Calculated properties

CaMg2Ga2N4 (Cm, monoclinic), valence-band holes by HSE06 + spin-orbit coupling → max. power factor/τ (T = 300 K) 29 ×10¹⁰ W/(m K² s), max. power factor/τ (T = 600 K) 53 ×10¹⁰ W/(m K² s), max. power factor/τ (T = 900 K) 68 ×10¹⁰ W/(m K² s)
In2SbP (I-42d) by HSE06 + spin-orbit coupling → electrical conductivity per relaxation time σ/τ of the undoped material at 600 K 0.0030 ×10¹⁸ per Ω m s, electrical conductivity per relaxation time σ/τ of the undoped material at 900 K 0.054 ×10¹⁸ per Ω m s
TmAcW2N6 (C2/c, monoclinic) by r2SCAN meta-GGA (remark: 4f levels left out) → computed minimum direct band gap 2.78 eV, computed band gap with SOC 2.55 eV, computed SOC-corrected minimum direct gap 2.73 eV
Fr3Fe2Cl9 (P6_3/mmc, hexagonal) by r2SCAN+U+rVV10 → Fr RMS displacement per axis at 298 K 0.154 Å, Fe RMS displacement per axis at 298 K 0.139 Å, Cl RMS displacement per axis at 298 K 0.151 Å
In2SiS3 (P-1, triclinic) by HSE06 + spin-orbit coupling → electrical conductivity per relaxation time σ/τ of the undoped material at 900 K 0.00017 ×10¹⁸ per Ω m s
beta-HgB4O7, at 300 K by r2SCAN meta-GGA → lattice thermal conductivity along the a axis within a single 100 nm grain 3.8 W/m-K, b-axis lattice thermal conductivity of a single 100 nm grain 7.1 W/m-K, lattice thermal conductivity along the c axis within a single 100 nm grain 6.8 W/m-K
SrPd2S4 (P21/m) by r2SCAN meta-GGA → ion-clamped dielectric constant 9.23, lattice contribution to the static dielectric constant 8.78, refractive index n 3.04, double refraction 0.378, below-bandgap Fresnel reflectance 0.255, αel 26.0 Å³ per formula unit
ZrP2O6F2 (P-3m1, trigonal), conduction electrons by r2SCAN + spin-orbit coupling → max. power factor/τ (T = 300 K) 8.4 ×10¹⁰ W/(m K² s), max. power factor/τ (T = 600 K) 17 ×10¹⁰ W/(m K² s), max. power factor/τ (T = 900 K) 28 ×10¹⁰ W/(m K² s)
Ag3Hg2In3Te8 (P-4, tetragonal) by r2SCAN+rVV10 → minimum Ag–Te interatomic distance 2.77 Å, minimum In–Te interatomic distance 2.80 Å, minimum Hg–Te interatomic distance 2.82 Å
BaPt2P3 (P2_1/c, monoclinic) by HSE06 + spin-orbit coupling → electrical conductivity per relaxation time σ/τ of the undoped material at 300 K 0.00026 ×10¹⁸ per Ω m s, electrical conductivity per relaxation time σ/τ of the undoped material at 600 K 0.065 ×10¹⁸ per Ω m s, electrical conductivity per relaxation time σ/τ of the undoped material at 900 K 0.55 ×10¹⁸ per Ω m s
PtSe4 (P2_1/c, monoclinic), valence-band holes by r2SCAN + spin-orbit coupling (remark: The undoped crystal's own electrons and holes change the coefficient by 10 μV/K or more up to 10²¹ per cm³ at 300 K, up to 10²¹ at 600 K and up to 10²¹ at 900 K, and the second set's often at heavier doping and lower temperature too. Those values, of which some even have their sign reversed, hang on the overlap, and on giving electrons and holes the same relaxation time. r2SCAN can close a real gap. HSE06 gives these bands no gap) → max. power factor/τ (T = 300 K) 0.65 ×10¹⁰ W/(m K² s), max. power factor/τ (T = 600 K) 1.7 ×10¹⁰ W/(m K² s), max. power factor/τ (T = 900 K) 1.9 ×10¹⁰ W/(m K² s)
BaAl(BO3)F2 (P-62c) by r2SCAN meta-GGA → static εr 8.9
Sc2TiO5 (Cmc2_1, orthorhombic) by r2SCAN meta-GGA → rms displacement of O along one axis at 0 K 5.6 pm, rms displacement of O along one axis at 300 K 8.0 pm, rms displacement of Sc along one axis at 0 K 3.9 pm, rms displacement of Sc along one axis at 300 K 6.3 pm, rms displacement of Ti along one axis at 0 K 3.8 pm, rms displacement of Ti along one axis at 300 K 6.2 pm
BaSr2AsN (P4/mmm, tetragonal) by r2SCAN + spin-orbit coupling (remark: The undoped crystal's own electrons and holes change the coefficient by 10 μV/K or more up to 10¹⁹ per cm³ at 300 K, up to 10²⁰ at 600 K and up to 10²⁰ at 900 K, and the second set's often at heavier doping and lower temperature too. Those values, of which some even have their sign reversed, hang on the gap, and on giving electrons and holes the same relaxation time. r2SCAN usually makes a gap too narrow. HSE06 gives these bands a gap of 0.50 eV) → electrical conductivity per relaxation time σ/τ of the undoped material at 300 K 0.29 ×10¹⁸ per Ω m s, electrical conductivity per relaxation time σ/τ of the undoped material at 600 K 1.7 ×10¹⁸ per Ω m s, electrical conductivity per relaxation time σ/τ of the undoped material at 900 K 4.2 ×10¹⁸ per Ω m s
MgTiO3 (P-1, triclinic), at 600 K by r2SCAN meta-GGA → wavenumber below which modes carry 50% of the heat in a polycrystal with 100 nm grains 92 cm⁻¹, wavenumber below which modes carry 90% of the heat in a polycrystal with 100 nm grains 332 cm⁻¹
Cs2LuF5 (C2/m) by r2SCAN meta-GGA → F_vib(50 K) 32 meV atom⁻¹, F_vib(100 K) 26 meV atom⁻¹, F_vib(200 K) 3 meV atom⁻¹, F_vib(298 K) -31 meV atom⁻¹, F_vib(600 K) -177 meV atom⁻¹, F_vib(1000 K) -428 meV atom⁻¹
CaAuIn2 (Cmcm, orthorhombic) by PBEsol + spin-orbit coupling → resistivity ρ at 300 K 17.0 μΩ cm; vs measured: resistivity = 25 μΩ cm (295 K)
stannite Cu2ZnSiS4 by r2SCAN meta-GGA → mass-specific isochoric heat capacity at 298 K 0.501 J g⁻¹ K⁻¹
orthorhombic LuCrO3, at 600 K by r2SCAN+U → phonon frequency at which cumulative κ_lat reaches 50% of the total 61 cm⁻¹, phonon frequency at which cumulative κ_lat reaches 90% of the total 284 cm⁻¹
orthorhombic inverse perovskite Sr3SiO by r2SCAN + spin-orbit coupling (remark: The undoped crystal's own electrons and holes change the coefficient by 10 μV/K or more up to 10¹⁸ per cm³ at 600 K and up to 10¹⁹ at 900 K, and the second set's often at heavier doping and lower temperature too. Those values hang on the gap, and on giving electrons and holes the same relaxation time. r2SCAN usually makes a gap too narrow. HSE06 gives these bands a gap of 0.71 eV) → intrinsic electron or hole concentration at 300 K 3.5e+14 cm^-3, intrinsic electron or hole concentration at 600 K 1.9e+17 cm^-3, intrinsic electron or hole concentration at 900 K 2.3e+18 cm^-3
LaFe2P2 (I4/mmm, tetragonal) by r2SCAN meta-GGA → La RMS displacement per axis at 298 K 0.080 Å, Fe RMS displacement per axis at 298 K 0.078 Å, P RMS displacement per axis at 298 K 0.081 Å
Cs2Ag2TiS4 (P4_2/mcm, tetragonal) by r2SCAN+rVV10 → Cs RMS displacement per axis at 298 K 0.141 Å, Ag RMS displacement per axis at 298 K 0.152 Å, Ti RMS displacement per axis at 298 K 0.097 Å, S RMS displacement per axis at 298 K 0.121 Å
FeOsO4 (I4_1md, tetragonal), at 600 K by r2SCAN+U → wavenumber below which modes carry 50% of the heat in a polycrystal with 100 nm grains 87 cm⁻¹, wavenumber below which modes carry 90% of the heat in a polycrystal with 100 nm grains 237 cm⁻¹
trippkeite (CuAs2O4) by r2SCAN meta-GGA → computed minimum direct band gap 1.84 eV